First-principles data

Zn6Mn (space group Cmmm, orthorhombic); DFT (LDA); average DOS within approximately ±0.4 eV of the Fermi level: 0.506 states/eV per atom; spin polarisation in the vicinity of the Fermi level: -33.43 %; maximum atom-resolved spin moment: 2.582 μ_B
TaNbAsO7F (space group Amm2), on the lattice of TaNbSbO7F; rMS-RPBEl; average DOS within approximately ±0.4 eV of the Fermi level: 0.219 states/eV per atom
V12GeAs3 (space group Fm-3, cubic); DFT-PBEsol; average DOS within approximately ±0.4 eV of the Fermi level: 0.992 states/eV per atom
La6CuPdAl6Si4 (space group P-62m); DFT-r2SCAN; average DOS within approximately ±0.4 eV of the Fermi level: 0.467 states/eV per atom
Co2Pt (space group C2/m), spins ferromagnetic; DFT (LDA); average DOS within approximately ±0.4 eV of the Fermi level: 1.252 states/eV per atom; spin polarisation in the vicinity of the Fermi level: -42.93 %; maximum atom-resolved spin moment: 1.665 μ_B
Hg2MgPb3Te6 (space group Cmmm, orthorhombic); DFT-HSE06; average DOS within approximately ±0.4 eV of the Fermi level: 0.262 states/eV per atom
Fe2Ba2AgN3 (space group Cc, monoclinic); DFT-PBEsol; average DOS within approximately ±0.4 eV of the Fermi level: 0.466 states/eV per atom; maximum atom-resolved spin moment: 1.775 μ_B
Pt2Ru5Si2Ge2 (space group P3m1, trigonal), at 10 GPa; MS0; average DOS within approximately ±0.4 eV of the Fermi level: 0.610 states/eV per atom
Ga2InSb3N6 (space group Amm2, orthorhombic); r²SCAN-L; average DOS within approximately ±0.4 eV of the Fermi level: 0.169 states/eV per atom
palladium diselenide (space group Pa-3, cubic), at 4 GPa; rMS-RPBEl; average DOS within approximately ±0.4 eV of the Fermi level: 0.544 states/eV per atom
MoNbO5 (space group P4/nmm, tetragonal); PBEsol+SOC; average DOS within approximately ±0.4 eV of the Fermi level: 0.310 states/eV per atom
Ti2Co3NiAl10 (space group Amm2), +1.6% uniaxial strain along [010], other dimensions held; DFT-r2SCAN; average DOS within approximately ±0.4 eV of the Fermi level: 0.431 states/eV per atom; E_strain: 3.124 meV per atom; uniaxial stress (tension positive): 4.394 GPa
Fe3MnN4 (space group Pc, monoclinic); DFT-PBEsol (remark: doubtful: the average over energy may be far from the value at the Fermi level itself, and can even change the other way); average DOS within approximately ±0.4 eV of the Fermi level: 0.719 states/eV per atom
In8CuAuNi2 (space group P422, tetragonal); DFT-HSE06; average DOS within approximately ±0.4 eV of the Fermi level: 0.372 states/eV per atom
Fe2Sr3O4Cl2 (space group I4/mmm, tetragonal); DFT (LDA); average DOS within approximately ±0.4 eV of the Fermi level: 0.440 states/eV per atom; spin polarisation in the vicinity of the Fermi level: -71.44 %; maximum atom-resolved spin moment: 2.976 μ_B; vs measured: ordered moment = 2.82 μB (for Fe)
Hg2Ba (space group Imma, orthorhombic); WC; average DOS within approximately ±0.4 eV of the Fermi level: 0.728 states/eV per atom
FePdSrAs2 (space group F222, orthorhombic); WC; average DOS within approximately ±0.4 eV of the Fermi level: 0.549 states/eV per atom; maximum atom-resolved spin moment: 2.507 μ_B
LaBaP2O8 (space group P-3m1, trigonal); PBEsol+SOC; average DOS within approximately ±0.4 eV of the Fermi level: 0.782 states/eV per atom
TiNb3S6Se2 (space group R-3m); DFT-HSE06; average DOS within approximately ±0.4 eV of the Fermi level: 0.360 states/eV per atom
molybdenum (space group I4/mmm, tetragonal); DFT-r2SCAN; average DOS within approximately ±0.4 eV of the Fermi level: 0.831 states/eV per atom
In2Pt12ZrHf (space group I4/mmm, tetragonal); mBEEF; average DOS within approximately ±0.4 eV of the Fermi level: 0.471 states/eV per atom
Ni2Cu4SiGeO10 (space group Cm, monoclinic), +2.25% uniaxial strain along [001]; DFT-PBEsol (remark: doubtful: two programs disagree under PBEsol); average DOS within approximately ±0.4 eV of the Fermi level: 0.353 states/eV per atom
Y4GeBiSe2 (space group Imma), -3% biaxial strain in the (001) plane, other dimensions held; optPBE-vdW; average DOS within approximately ±0.4 eV of the Fermi level: 0.282 states/eV per atom
Ta6Zr6PdPt3 (space group R3), on the lattice of Ta6Nb6PdPt3; DFT-PBEsol; average DOS within approximately ±0.4 eV of the Fermi level: 0.667 states/eV per atom
Ba6Bi3N2 (space group I4/mmm), +2% uniaxial strain along [110], other dimensions held; DFT-PBEsol; average DOS within approximately ±0.4 eV of the Fermi level: 1.149 states/eV per atom; E_strain: 2.507 meV per atom; uniaxial stress (tension positive): 1.028 GPa
TiSiGe (space group P2/c, monoclinic), -4.5% biaxial strain in the (010) plane; DFT-PBEsol; average DOS within approximately ±0.4 eV of the Fermi level: 0.384 states/eV per atom; E_strain: 67.13 meV per atom; mean in-plane stress (negative in compression): -18.00 GPa
In3Zn2Ag4Au3 (space group P3m1, trigonal); DFT-PBEsol; average DOS within approximately ±0.4 eV of the Fermi level: 0.267 states/eV per atom
PtSnVSe6 (space group Cm, monoclinic), spins alternating (010) planes; rVV10; average DOS within approximately ±0.4 eV of the Fermi level: 0.535 states/eV per atom; maximum atom-resolved spin moment: 1.329 μ_B; ΔE with respect to the FM-initialized state: 10.54 meV per V atom
In2Ir (space group Fddd, orthorhombic), +1.5% biaxial strain in the (001) plane; r²SCAN+SOC; average DOS within approximately ±0.4 eV of the Fermi level: 0.543 states/eV per atom
ZnAuPtNi (space group P4/mmm, tetragonal), no spin; optPBE-vdW; average DOS within approximately ±0.4 eV of the Fermi level: 0.990 states/eV per atom; energy with respect to the ferromagnetically initialized state: 4.05 meV per Ni atom
Mo3TaS5Te3 (space group Pm, monoclinic); r²SCAN+D3(BJ); average DOS within approximately ±0.4 eV of the Fermi level: 0.360 states/eV per atom
Co2Nb2GeSi (space group Pmc21, orthorhombic); DFT-r2SCAN; average DOS within approximately ±0.4 eV of the Fermi level: 0.500 states/eV per atom